r2SCAN meta-GGA gives tetragonal SnCd2Hg2Se5 in I-4m2 a volume of 30.8 Å³ per atom.

GGA-PBEsol predicts that rhombohedral Cs2KAl3Bi3H3 in R3 has a volume of 28.2 Å³ per atom.

optPBE-vdW gives tetragonal CoPt2Cu in P4/mmm a lowest optical phonon at the zone centre (negative if imaginary) of 78.78 cm⁻¹.

HSE06 hybrid DFT gives trigonal Cs3FI2 in P-3m1 (on the lattice of Cs3FBr2) a calculated smallest direct gap of 5.160 eV.

GGA-PBEsol gives monoclinic LiN3 in C2/m a volume of 10.6 Å³ per atom.

r2SCAN meta-GGA predicts that rhombohedral In4PBiSb2 in R3m has a formation energy of -0.18 eV per atom.

r2SCAN+D3(BJ) predicts that orthorhombic SrCuO2 (+1.2% shear strain between [010] and [001]) has a calculated band gap of 0.00 eV. Experimentally, unstrained SrCuO2 (Cmcm) has a band gap of 1.42 eV (single crystal, 300 K, polarized absorption).

LAK predicts that hexagonal CuAgAl2O4 in P-6m2 (1 + 1 superlattice) (remark: doubtful) has a hole mass (harmonic mean over directions) of 6.275 m_e.

GGA-PBEsol predicts that Mn2Rh2BiSb in P-4m2 has a volume of 18.8 Å³ per atom.

DFT-LDA gives cubic CuSbSn in F-43m a volume of 21.8 Å³ per atom.

PBEsol+SOC gives cubic Fr2TlGaCl6 in Fm-3m a mean electron effective mass of 0.37 electron masses.

r2SCAN meta-GGA gives monoclinic Au2HgGeS2Se2 in C2 (remark: without LO-TO splitting) a highest zone-center phonon frequency of 382 cm⁻¹.

GGA-PBEsol predicts that tetragonal Na4H3F in I4/mmm (remark: without LO-TO splitting) has a highest zone-center phonon frequency of 815 cm⁻¹.

r2SCAN meta-GGA predicts that AgAlSe2 in P3m1 (-1.5% biaxial strain in the (0001) plane) has a lattice constant a of 3.664 Å, a lattice constant c of 7.191 Å, a density of 5.815 g/cm³, a mean distance to the nearest neighbour of 2.533 Å, a shortest distance from Ag to its first shell of neighbours of 2.535 Å and a longest distance from Ag to its first shell of neighbours of 2.791 Å. Experiment gives unstrained AgAlSe2 (chalcopyrite, I-42d) a density of 5.07 g/cm³ (X-ray).

HSE06 hybrid DFT gives orthorhombic Cs3TaTe2Po2 in Fmm2 a calculated band gap of 2.15 eV.

r2SCAN meta-GGA predicts that monoclinic AlNbO4 in P2/c has a static dielectric constant of 22.0. Experiment gives AlNbO4 (C2/m) a static permittivity of 12 (ceramic, at microwave frequency).

GGA-PBEsol gives trigonal Ba2NiPdO6 in P-3m1 a formation energy of -1.70 eV per atom.

HSE06 hybrid DFT predicts that tetragonal IrB in P4/nmm has a calculated band gap of 0.00 eV.

GGA-PBEsol predicts that monoclinic In2Al2S2TeSe in Pm has a mean distance from Al to its nearest neighbour of 2.275 Å.

WC predicts that orthorhombic CsCdCuSe2 in Cmme has a calculated band gap of 1.55 eV.

PET-OMAD-S (machine-learned potential) gives tetragonal LiCuO in I4/mmm a mean lattice thermal conductivity at 300 K of 6.032 W/(m K), a lattice thermal conductivity across the c axis at 300 K of 6.575 W/(m K), a lattice thermal conductivity along the c axis at 300 K of 4.948 W/(m K) and a mean lattice thermal conductivity at 300 K with a single isotope of each element of 6.100 W/(m K).

r2SCAN+rVV10 gives rhombohedral Na2LaO6I in R-3 (+1% biaxial strain in the (11-20) plane) an energy relative to the unstrained cell of 1.505 meV/atom and a mean in-plane stress, positive in tension of 1.732 GPa.

WC gives orthorhombic Ba2CdBi2 in Cmc2_1 (remark: doubtful: the gap is so narrow that the bands may be crossed or inverted) a calculated band gap of 0.03 eV.

HSE06 hybrid DFT predicts that cubic Tl2KGaF6 in Fm-3m has a calculated band gap of 5.95 eV.

rev-vdW-DF2 gives hexagonal CdZnSSe in P-6m2 a volume of 20.2 Å³ per atom.

r2SCAN+rVV10 predicts that rhombohedral SiP in R3m has a calculated band gap of 0.48 eV. In the lab, SiP (Cmc21) shows a band gap of 1.71 eV.

HSE06 hybrid DFT predicts that tetragonal V3Cu2 in I4/mmm has a density of states within about 0.4 eV of the Fermi level of 0.501 states/eV per atom and a highest zone-centre vibration of the computed cell of 322.4 cm⁻¹.

HSE12 predicts that GaAl2BAs4 in R3m has a mean electron effective mass of 0.14 electron masses.

HSE06 hybrid DFT gives rhombohedral Y2Sc2AlN5 in R3m (+1% uniaxial strain along [1-100]) a calculated smallest direct gap of 2.020 eV, an energy relative to the unstrained cell of 1.044 meV/atom and a uniaxial stress, positive in tension of 2.768 GPa.

r2SCAN meta-GGA gives tetragonal ZnPbAs2 in I-42d (on the lattice of ZnGeAs2) a mean distance to the nearest neighbour of 2.387 Å and a mean distance from the Pb site to its 4 nearest neighbours of 2.586 Å.

r2SCAN+D3(BJ) predicts that trigonal TiZrSe4 in P-3m1 has a volume of 23.7 Å³ per atom. Measurements on TiZrSe4 (P2/m) find a volume of 23.13 Å³/atom (diffraction).

r2SCAN+D3(BJ) gives YSI in Pmmn (remark: without LO-TO splitting) a highest zone-center phonon frequency of 315 cm⁻¹.